{"compound": "Ba₅Ga₆O₁₄", "space_group": "Cmc2₁", "method": "HSE06 hybrid DFT", "calculated electronic band gap [eV]": 4.56}
{"compound": "TlHgSe", "space_group": "P2₁/c", "system": "(201) surface", "method": "r2SCAN meta-GGA", "surface energy γ [J m⁻²]": 0.17}
{"compound": "langasite-type Sr₃Ga₃TaSi₂O₁₄", "method": "r2SCAN meta-GGA", "atomic volume [Å^3/atom]": 13.2, "experiment": "volume 13.15 Å³/atom (diffraction)"}
{"compound": "Sr₃Ga₃Ge₂NbO₁₄", "space_group": "P321", "method": "a fit to the RPA's screening (on r2SCAN's bands)", "range-separation parameter μ [Å⁻¹]": 1.39}
{"compound": "TiTe5", "space_group": "Cmcm", "method": "r2SCAN+rVV10", "magnetization M [μ_B/atom]": 0.00}
{"compound": "double perovskite Sr₂AlTaO₆", "method": "HSE06 hybrid DFT", "calculated electronic band gap [eV]": 5.28}
{"compound": "Ca₃(BO₃)As", "space_group": "P6₃/mmc", "method": "r2SCAN+rVV10", "D_calc [g/cm3]": 3.16, "decomposition energy ΔEd (compound minus competing phases) [meV per atom]": -23, "cohesive energy [eV atom⁻¹]": 5.73}
{"compound": "AgAlTe2", "space_group": "I-42d", "method": "HSE06 hybrid DFT", "calculated electronic band gap [eV]": 2.06, "experiment": "band gap 2.27 eV"}